formula & symmetry & case & functional & result & lab value \\
\hline
Lu4InGaN2 & P-6m2 & - & r²SCAN & D(E) averaged from about 0.2 eV below to about 0.2 eV above EF 0.438 states/eV per atom; arithmetic mean of the Voigt and Reuss shear moduli 68.51 GPa; Hill Young's modulus EH 169.0 GPa; elastic stiffness coefficient c11 190.9 GPa; elastic stiffness coefficient c12 57.51 GPa; elastic stiffness coefficient c13 64.21 GPa & - \\
YTaN2O & P3_221 & - & HSE06 & theoretical minimum direct energy gap 2.975 eV & YTaN2O (alloy, Pnma): band gap 2.1 eV (diffuse reflectance) \\
Bi2Te3-type In2Te3 & R-3m & +2.25% shear strain between [1-100] and [11-20] & r2SCAN+D3(BJ) & average distance from each atom to its closest neighbor 2.917 Å; d_min(Te–first shell) 2.868 Å; maximum distance from Te to its first-shell neighbors 3.176 Å & - \\
Sc5Fe4Ga & P4/mmm & - & r²SCAN & V/N 17.4 Å3/atom & - \\